Computed values

Experimentally, P (phase not stated) has a cohesive energy of 75.2 kcal/mol (298 K). Experimentally, P (red, triclinic) has a formation enthalpy of -17.6 kJ/mol (298 K). When P (space group No. 12) is calculated with the RPA on formation and cohesion (on r2SCAN's orbitals), the cohesive energy in the random-phase approximation is 3.18 eV per atom and the RPA formation energy is 0.17 eV per atom.
When SrAgP (space group P63/mmc) is calculated with DFT-r2SCAN, the crystallographic density D_x is 5.37 g/cm3, the energy relative to competing phases is -56 meV per atom and the crystal binding energy relative to isolated atoms is 3.57 eV per atom.
When Fe4Ir (space group I4/m) is calculated with DFT-r2SCAN, the cell volume per atom is 12.4 Å³/atom.
We ran r2SCAN+rVV10 on SbSOF9 (space group No. 62) and found that its formation energy from the elements is -2.10 eV per atom.
Measurements on YAl2Ge2 (P-3m1) find a volume of 20.52 Å³/atom (diffraction). When YAl2Ge2 (space group No. 164) is calculated with DFT-r2SCAN, the cell volume per atom is 20.7 Å³/atom.
When AgCrO4 (space group No. 2) is calculated with DFT-HSE06, the cell volume per atom is 16.1 Å³/atom.
When Ti2Zn2In (space group No. 83) is calculated with DFT-r2SCAN, the formation energy from the elements is -0.20 eV per atom.
We ran DFT-r2SCAN on MoGe (space group P213) and found that its crystallographic density D_x is 9.12 g/cm3, its energy relative to competing phases is 73 meV per atom, its crystal binding energy relative to isolated atoms is 4.83 eV per atom and its N(E_F) is 0.67 per eV per atom.
When MgZnTeSe (space group R3m) is calculated with AFQMC on cohesion (with the RPA's size correction), the E_coh (AFQMC) is 3.01 eV per atom and the relative correlation contribution to the cohesive energy is 36 %.
In the lab, Mg2Ge (Fm-3m) shows a formation enthalpy of -27.53 kcal/mol (298 K). We ran DFT-HSE06 on antifluorite Mg2Ge (space group Fm-3m) and found that its formation energy from the elements is -0.32 eV per atom.
When LaNbGe3 (space group P63/mmc) is calculated with DFT-r2SCAN, the shear modulus G is 68 GPa and the E-modulus is 168 GPa.
When Li3Cu13 (space group No. 229) is calculated with DFT-r2SCAN, the mass of S taken up in step 1 relative to initial sample mass is 5.7 %.
When Mn2Al3Si2 (space group No. 8) is calculated with DFT-r2SCAN, the formation energy from the elements is -0.14 eV per atom.
We ran DFT-r2SCAN on TiFePd6 (space group P4/mmm) and found that its shear modulus G is 82 GPa and its E-modulus is 214 GPa.
We ran DFT-r2SCAN on antiperovskite Co3InN and found that its crystallographic density D_x is 9.10 g/cm3, its energy relative to competing phases is 41 meV per atom, its crystal binding energy relative to isolated atoms is 4.27 eV per atom and its N(E_F) is 0.31 per eV per atom.
When the (111) surface of BeAl2SiN4 (space group I-42m) is calculated with DFT-r2SCAN (remark: may be polar), the γ_surf is 3.26 J m⁻².